PBEsol+D3 run on GaAlPAs (11-20) surface [P3m1, #156], 7.8-Å-thick slab finished: computed electronic band gap = 1.54 eV
r2SCAN meta-GGA run on Na9Ag3Sb4O16 [P2, #3] finished: computed electronic band gap = 1.11 eV
HSE12 run on CuIn2AsS2 [I-4m2, #119] finished: computed electronic band gap = 0.99 eV
HSE06 hybrid DFT run on α-BaCu2Se2 (001) surface, 10.6-Å-thick slab finished: computed electronic band gap = 1.55 eV; vs experiment: bulk BaCu2Se2 (Pnma): band gap 1.63 eV (diffuse reflectance)
DFT (PBEsol) run on Rb2VSe5 [C2, #5] (remark: not the ground state) finished: computed electronic band gap = 0.00 eV
DFT-LDA run on Sc5Al3 [I4/mmm], (100) surface, 8.7 Å film finished: computed electronic band gap = 0.00 eV
HSE06+D3 run on LaBrI2 [Cmcm, #63] finished: computed electronic band gap = 3.34 eV
r2SCAN meta-GGA run on CoPt3 [P4/mmm, #123] finished: computed electronic band gap = 0.00 eV
HSEsol run on B2 GdCu (110) surface, 14.6-Å-thick slab finished: computed electronic band gap = 0.00 eV
HSE06 hybrid DFT run on La3NPSb (110) surface [P21/m, #11], 11.5-Å-thick slab finished: computed electronic band gap = 0.85 eV
B3LYP run on Ga3SiCPN2 [Pm, #6] finished: computed electronic band gap = 1.93 eV
HSE06 hybrid DFT run on Zr2FePtSbAs [Cc, #9] finished: computed electronic band gap = 1.62 eV
LDA+U+SOC run on SrMgZn, (001) film, about 8 Å thick (on the ordered crystal's own axes), with Eu for the outermost Sr finished: computed electronic band gap = 0.00 eV
HSE06 hybrid DFT run on ScRhPtIn, (100) surface slab, thickness ≈ 11 Å, Cd substituted for the outermost In finished: computed electronic band gap = 0.00 eV
vdW-DF3-opt1 run on MoSeTe [P63mc], sheet, 1 layer finished: computed electronic band gap = 1.33 eV
HSE06 hybrid DFT run on NaAuC2 [P4/mmm], (110) surface, 13.1 Å film finished: computed electronic band gap = 2.34 eV
r2SCAN+rVV10 run on CaScSe2 (110) surface [P4/mmm, #123], 14.0-Å-thick slab finished: computed electronic band gap = 0.00 eV
HSE06 hybrid DFT run on Ti4VGa5 (110) surface [P4/mmm, #123], 3.9-Å-thick slab finished: computed electronic band gap = 0.00 eV
DFT (PBEsol) run on cesium monouranate (100) surface [I4/mmm, #139], 10.9-Å-thick slab finished: computed electronic band gap = 1.03 eV
HSE06 hybrid DFT run on Zn2SiGeP4 [I-4, #82] finished: computed electronic band gap = 1.94 eV
HSE06 hybrid DFT run on NaCuF3 [Pnma], (001) surface, 8.1 Å film (remark: doubtful: the cells may differ in a second way, such as a distortion that only some of them made, so their differences needn't come from the stated change) finished: computed electronic band gap = 4.01 eV
DFT-LDA run on Ta5Se2 [I4/mmm, #139] finished: computed electronic band gap = 0.00 eV
r2SCAN meta-GGA run on La6GeTe3S2 (010) surface [C2/m, #12], 12.9-Å-thick slab finished: computed electronic band gap = 0.00 eV
r2SCAN+D3(BJ)-ATM run on Sc5CuZn4 [P4/mmm, #123] finished: computed electronic band gap = 0.00 eV